Crystal, Space group, System, Functional, Remark, Result, expt.
Ba2TiSnO6, P4/mmm, -, rigid-ion Morse (force field), -, volume 13.4 Å³/atom, -
Bi3Sr5, #193, uniaxial strain ε = +1.5% along [11-20], PET-OMat-S (machine-learned potential), -, "energy relative to the unstrained cell 1.575 meV/atom; uniaxial stress, positive in tension 0.848 GPa", -
ordered Hf0.5Zr0.5O2, #7, -, DFT (PBEsol), -, lattice constant a 5.056 Å; lattice constant b 5.034 Å; lattice constant c 5.240 Å; density 8.310 g/cm³; mean distance to the nearest neighbour 2.063 Å; β of the conventional cell 90.16 °, -
Al2YLaO6, #123, under 2.5 GPa pressure, HSE06@PBE, -, theoretical smallest direct gap 5.332 eV, -
Hf3ZrO8, Pmm2, +2% uniaxial strain along [010], SevenNet-l3i5 (machine-learned potential), -, volume 11.5 Å³/atom, -
BaInH3, #221, lattice fixed to that of LiBaH3, DFT (PBE), -, theoretical band gap 0.00 eV, -
TiHfSrBaO6, #216, -, SevenNet-l3i5 (machine-learned potential), -, lowest optical phonon at the zone centre (negative if imaginary) -36.31 cm⁻¹, -
AlIn2As2Sb, #156, under 4 GPa pressure, DFT (PBEsol), without LO-TO splitting, top optical phonon 361 cm-1, -
Ge2SbAuTe5, #156, -2% equibiaxial strain in (0001), DFT (PBE), -, strain normal to the (0001) plane 2.691 %, -
MoSSe, -, "nanosheet, both in-plane lattice constants changed by +2%", hybrid DFT (HSE06), doubtful, ionization energy 6.34 eV, -
Al2GaPAs2, #8, lattice fixed to that of InAl2PAs2, PW91, -, theoretical smallest direct gap 1.222 eV, -
Al3Ga2YN6, #8, -, DFT (PBEsol), -, volume 11.8 Å³/atom, -
W6Mo, R-3, +1.5% biaxial strain in the (0001) plane, DFT (PBE), doubtful, density of states within about 0.2 eV of the Fermi level 0.453 states/eV per atom, -
TaSbO5, I4mm, at 20 GPa, DFT (PBE), doubtful, hole mass (harmonic mean over directions) 1.486 m_e, -
ordered Cd0.75Hg0.25Se, #8, -, DFT (PBEsol), -, mean distance from the Se site to its 4 nearest neighbours 2.639 Å, -
VTi2HfO8, #65, +1.6% equibiaxial strain in (010), DFT (PBEsol), "doubtful: the average over energy may be far from the value at the Fermi level itself, and can even change the other way", density of states within about 0.4 eV of the Fermi level 0.273 states/eV per atom; spin polarisation near the Fermi level 93.26 %, -
ordered Ge0.75Si0.25, #8, -, DFT (PBEsol), -, lattice constant a 13.17 Å; lattice constant b 3.978 Å; lattice constant c 11.23 Å; density 4.602 g/cm³; mean distance to the nearest neighbour 2.411 Å; β of the conventional cell 115.2 °, -
Sn2GeSiO8, P2/m, -, rigid-ion Morse (force field), -, shear modulus (Hill average) 129.2 GPa; Young's modulus (Hill average) 331.2 GPa; Poisson's ratio (Hill average) 0.282; longitudinal speed of sound in a polycrystal 8.265 km/s; transverse speed of sound in a polycrystal 4.554 km/s; elastic Debye temperature 693.2 K, -
Ga2InN3, #186, -, HSE06@PBE, -, theoretical smallest direct gap 1.489 eV, -
Cu4SnSiO8, P2/m, -, DFT (PBE), -, mean distance from the Cu site to its first shell of neighbours 2.049 Å, -
V6Na3N11, #100, under 12 GPa pressure, hybrid DFT (HSE06), -, theoretical band gap 0.00 eV, -
HMnSe2, Cmcm, -, PET-OMat-S (machine-learned potential), -, shear modulus (Hill average) 15.93 GPa; Young's modulus (Hill average) 42.17 GPa; Poisson's ratio (Hill average) 0.324; longitudinal speed of sound in a polycrystal 3.632 km/s; transverse speed of sound in a polycrystal 1.853 km/s; elastic Debye temperature 231.1 K, -
CrTiNbN3, P-3m1, +2.4% uniaxial strain along [0001], RPBE, -, net moment 0.38 μB/atom, -
NiAs-type CrTe, P63/mmc, -, LAK, -, volume 24.9 Å³/atom, volume = 21.31 Å³/atom (diffraction)
Ba2SrPBi, #123, -, DFT (LDA), -, bulk modulus 38 GPa, -
CuCs2F4, #139, lattice fixed to that of Cs2AgF4, DFT (PBEsol), -, spin polarisation near the Fermi level -99.40 %; largest spin moment on one atom 0.690 μB, -
AlBiO3, #167, -, DFT (LDA), -, volume 10.5 Å³/atom, -
cubic perovskite lead hafnium oxide, -, Pm-3m starting model, DFT (PBEsol), -, energy of formation -2.63 eV/atom, -
w-boron nitride, #186, uniaxial strain ε = -2.4% along [1-100], DFT (LDA), -, "hole mass (harmonic mean over directions) 0.694 m_e; energy relative to the unstrained cell 10.32 meV/atom; uniaxial stress, positive in tension -24.27 GPa", -
SnSi6C7, #160, -1% equibiaxial strain in (11-20), MACE-MPA-0 (machine-learned potential), -, "energy relative to the unstrained cell 3.317 meV/atom; mean in-plane stress, positive in tension -4.757 GPa", -
Al3Ga2InN6, #156, sheared by +2.25% between the [1-100] and [0001] axes, MACE-MPA-0 (machine-learned potential), -, energy relative to the unstrained cell 1.347 meV/atom; shear stress 1.616 GPa, -
BeF2, P6222, -, DFT (PBEsol), -, lowest optical phonon at the zone centre (negative if imaginary) -45.92 cm⁻¹; mean electronic relative permittivity 1.758; long-wavelength refractive index (mean over directions) 1.326; birefringence (extraordinary less ordinary index) 0.002, "BeF2 (amorphous, glass): refractive index = 1.27 (at 589 nm)"